DFT results

LDA gives a (110) slab of BC8 Ge (4.9 Å thick hydrogen-passivated film) an EA of 3.6 eV.

PW91 predicts that the (10-10) surface of Sc2GaN3 (space group P-3m1) (10.9 Å film) has an EA of 3.0 eV.

PBEsol gives a two-dimensional (2D) nanosheet of Sb<sub>2</sub>Te<sub>3</sub> an EA of 4.1 eV.

PBE gives a (11-20) slab of trigonal Zn<sub>2</sub>SSe (space group P3m1) (4.0 Å slab) an EA of 3.3 eV.

r2SCAN gives a (001) slab of orthorhombic SrZrO<sub>3</sub> (space group Pnma) (11.5 Å slab) an EA of 1.8 eV.

PBEsol gives the (11-20) surface of CdMnTe2 (space group P-3m1) (4.1 Å film) an EA of 4.7 eV.

PBEsol predicts that a (010) surface slab of SnSiO<sub>4</sub> (film thickness ca. 9 Å, Miller indices {100} in the underlying tetragonal lattice, S substitution at the outermost O positions) has an EA of 4.3 eV.

r2SCAN gives a (110) slab of tetragonal ScAlN<sub>2</sub> (space group P4/mmm) (8.6 Å slab) an EA of 1.9 eV.

HSE06@PBE gives the (11-20) surface of GeSi2 (space group P3m1) (7.8 Å film, hydrogen-capped) an EA of 3.2 eV.

vdW-DF-cx gives a (001) slab of monoclinic NaSbO<sub>2</sub> (space group C2/c) (8.7 Å slab) an EA of 2.7 eV.

HSE06@PBE gives a two-dimensional (2D) nanosheet of orthorhombic Ge<sub>2</sub>SSe (space group Pmc2<sub>1</sub>) (1L) an EA of 3.1 eV.

HSEsol predicts that a (010) slab of monoclinic SnGeSb<sub>2</sub>Te<sub>5</sub> (space group Cm) (12.4 Å slab) has an EA of 4.1 eV.

SCAN gives a (100) slab of tetragonal Ge<sub>2</sub>Si<sub>5</sub>C (space group I-4) (10.5 Å slab) an EA of 4.5 eV.

LDA gives a (010) slab of monoclinic Cd<sub>2</sub>HgS<sub>2</sub>Se (space group Cm) (4.1 Å slab) an EA of 4.2 eV.

PBE gives the (110) surface of zinc-blende SiGe (space group F-43m) (3.9 Å film, hydrogen-capped) an EA of 2.8 eV.

LDA gives a (110) slab of 3C-SiC (space group F-43m) (12.4 Å thick hydrogen-passivated film) an EA of 3.4 eV.

PBE gives a (110) surface slab of ZnSnSb<sub>2</sub> (slab thickness of about 9 Å) an EA of 4.2 eV.

HSEsol predicts that a neutral Te-on-Se antisite defect (TeSe) in a sheet of ScSbSeTe<sub>2</sub> (35-atom simulation cell) (remark: doubtful) has an EA of 4.1 eV.

PBEsol gives a two-dimensional (2D) nanosheet of molybdite (MoO<sub>3</sub>) (number of layers: 2) an EA of 6.6 eV. As measured, MoO3 (Pnma) has an electron affinity of 6.4 eV.

LDA predicts that a two-dimensional (2D) nanosheet of orthorhombic GeSe (number of layers: 3) has an EA of 3.9 eV. Experiment gives GeSe (Pnma) an electron affinity of 4.27 eV (ionisation energy less the band gap).

PBEsol gives a two-dimensional (2D) nanosheet of α-PbO (space group P4/nmm) (1L) an EA of 1.8 eV.

HSE06 gives Si substituting for Sc in a sheet of ScTeCl (under +1% of biaxial strain in its plane, 8.33% Si) (remark: doubtful) an EA of 3.6 eV.

PBEsol gives a two-dimensional (2D) nanosheet of GeSb<sub>2</sub>SeTe<sub>3</sub> (remark: doubtful) an EA of 5.0 eV.

PBE predicts that a (010) slab of monoclinic Ga<sub>2</sub>GeSiO<sub>7</sub> (space group Cm) (8.1 Å slab) has an EA of 5.5 eV.